{"formula": "Ni3V2O8", "sg": "Cmce", "case": "Fe substituting for Ni (site 2 of 2), 1 in 6", "xc": "HSE12", "remark": "doubtful", "calculated widest gap near the Fermi level [eV]": 2.778, "expt.": "undoped Ni3V2O8 (Kagome staircase, Cmce): band gap 2.29 eV (single crystal, 300 K, optical absorption)"}
{"formula": "Sc₆AlN₇", "sg": "R3̄, #148", "case": "P at the N position (next to 6 Sc), on 1 of 14 sublattice sites", "xc": "AK13", "calculated widest gap near the Fermi level [eV]": 0.587, "calculated gap between filled and empty levels [eV]": 0.587}
{"formula": "La₂NiGaO₆", "sg": "C2/m, #12", "case": "neutral Ga vacancy, supercell size: 40 atoms", "xc": "DFT-HSE06", "calculated widest gap near the Fermi level [eV]": 0.678, "calculated gap between filled and empty levels [eV]": 0.000, "largest spin moment on one atom [μB]": 0.598}
{"formula": "CsBeBr₃", "sg": "R3m, #160", "case": "neutral Br vacancy, supercell size: 35 atoms", "xc": "RS-DDH", "remark": "doubtful", "calculated widest gap near the Fermi level [eV]": 3.781}
{"formula": "SnGe₂STe₂", "sg": "P3m1, #156", "xc": "DFT-r2SCAN", "calculated widest gap near the Fermi level [eV]": 0.648, "calculated gap between filled and empty levels [eV]": 0.648}
{"formula": "MgCdZnO₃", "sg": "P2/m, #10", "case": "neutral Zn vacancy (site 1 of 2), supercell size: 24 atoms", "xc": "DFT-r2SCAN", "calculated widest gap near the Fermi level [eV]": 1.546, "calculated gap between filled and empty levels [eV]": 0.000}
{"formula": "Lu₃TaO₇", "sg": "C222₁, #20", "case": "Pb at the Lu position (7-fold site), on 1 of 12 sublattice sites", "xc": "DFT-r2SCAN", "calculated widest gap near the Fermi level [eV]": 2.280, "calculated gap between filled and empty levels [eV]": 0.459}
{"formula": "SrY2Te4", "sg": "Cmcm", "case": "Se substituting for Te (next to 4 Y), 1 in 16", "xc": "DFT-r2SCAN", "calculated widest gap near the Fermi level [eV]": 0.840, "calculated gap between filled and empty levels [eV]": 0.840}
{"formula": "ordered Ge₀.₁₂₅Si₀.₈₇₅", "sg": "Pmma, #51", "case": "neutral Si on the Ge site, supercell size: 32 atoms", "xc": "HSEsol", "calculated widest gap near the Fermi level [eV]": 1.042, "calculated gap between filled and empty levels [eV]": 1.042}
{"formula": "Cs₂In₂As₂O", "sg": "C2/m, #12", "case": "Te at the As position, on 1 of 8 sublattice sites", "xc": "DFT-HSE06", "calculated widest gap near the Fermi level [eV]": 1.353, "calculated gap between filled and empty levels [eV]": 0.000}
{"formula": "Ga₂S₃", "sg": "I4₁md, #109", "xc": "TASK", "calculated widest gap near the Fermi level [eV]": 3.909, "calculated gap between filled and empty levels [eV]": 3.909, "expt.": "Ga2S3 (monoclinic, Cc): band gap 3.05 eV (single crystal, 300 K, thermoreflectance)"}
{"formula": "Sc₂I₃", "sg": "C2/m, #12", "case": "neutral I vacancy (site 1 of 3), supercell size: 30 atoms", "xc": "rVV10", "calculated widest gap near the Fermi level [eV]": 0.388, "calculated gap between filled and empty levels [eV]": 0.388}
{"formula": "HfPt₂S₆", "sg": "R3̄, #148", "xc": "r²SCAN+D3(BJ)", "calculated widest gap near the Fermi level [eV]": 1.461, "calculated gap between filled and empty levels [eV]": 1.461}
{"formula": "SrB₄O₇", "sg": "Pmn2₁, #31", "xc": "DFT-HSE06", "calculated widest gap near the Fermi level [eV]": 9.185, "calculated gap between filled and empty levels [eV]": 9.185, "expt.": "optical gap 10.33 eV (orthorhombic Pmn21, optical absorption edge)"}
{"formula": "TaMo₃ReS₁₀", "case": "nanosheet", "xc": "DFT-HSE06", "calculated widest gap near the Fermi level [eV]": 1.202, "calculated gap between filled and empty levels [eV]": 1.202}
{"formula": "NaBi₂TaO₆", "sg": "R3, #146", "case": "neutral O vacancy (2-fold site), supercell size: 40 atoms", "xc": "RS-DDH", "calculated widest gap near the Fermi level [eV]": 2.404, "calculated gap between filled and empty levels [eV]": 2.404}
{"formula": "hexagonal GeSb₄Te₇", "sg": "P3̄m1, #164", "case": "Al at the Sb position (site 2 of 2), on 1 of 16 sublattice sites", "xc": "DFT (LDA)", "calculated widest gap near the Fermi level [eV]": 0.379, "calculated gap between filled and empty levels [eV]": 0.379, "expt.": "GeSb4Te7 (amorphous): optical gap 0.5 eV (film, optical transmission)"}
{"formula": "layered hexagonal MgMoN₂", "xc": "DFT-HSE06", "calculated widest gap near the Fermi level [eV]": 1.249, "calculated gap between filled and empty levels [eV]": 1.249}
{"formula": "CaMn₂NAs", "sg": "Cmcm, #63", "case": "neutral Mn on the Ca site, supercell size: 30 atoms", "xc": "DFT-HSE06", "calculated widest gap near the Fermi level [eV]": 1.432, "calculated gap between filled and empty levels [eV]": 1.432, "net spin moment of the cell [μB]": 5, "largest spin moment on one atom [μB]": 4.240}
{"formula": "scheelite-type BaWO4", "sg": "I41/a", "case": "Ge substituting for W, 25% Ge", "xc": "DFT-HSE06", "calculated widest gap near the Fermi level [eV]": 4.006, "calculated gap between filled and empty levels [eV]": 1.799, "net spin moment of the cell [μB]": 2, "largest spin moment on one atom [μB]": 0.664}
{"formula": "Ba2In2O5", "sg": "Ima2", "xc": "r²SCAN+rVV10", "calculated widest gap near the Fermi level [eV]": 1.348, "calculated gap between filled and empty levels [eV]": 1.348, "expt.": "optical gap 2.94 eV (at an unstated temperature, by diffuse reflectance spectroscopy, on a polycrystal)"}
{"formula": "TlBr₂I", "sg": "C2/m, #12", "case": "Se at the Br position, on 1 of 16 sublattice sites", "xc": "MGGAC", "calculated widest gap near the Fermi level [eV]": 1.321, "calculated gap between filled and empty levels [eV]": 0.000}
{"formula": "SrMnF5", "sg": "C2/c", "xc": "DFT-HSE06", "remark": "not the ground state; doubtful", "calculated widest gap near the Fermi level [eV]": 3.139}
{"formula": "GaS", "sg": "R-3m", "case": "Ru substituting for S, 1 in 14", "xc": "DFT-HSE06", "remark": "doubtful", "calculated widest gap near the Fermi level [eV]": 1.187, "expt.": "GaS (3-layer polytype, R-3m): band gap 2.55 eV (film, room-temperature photoluminescence)"}